## Zn3P2O8 (P-1, triclinic)
MACE-MPA-0 (machine-learned potential) results
cell volume per atom: 11.8 Å3/atom
experiment: Zn3P2O8 (C2/c): volume = 12.80 Å³/atom (diffraction)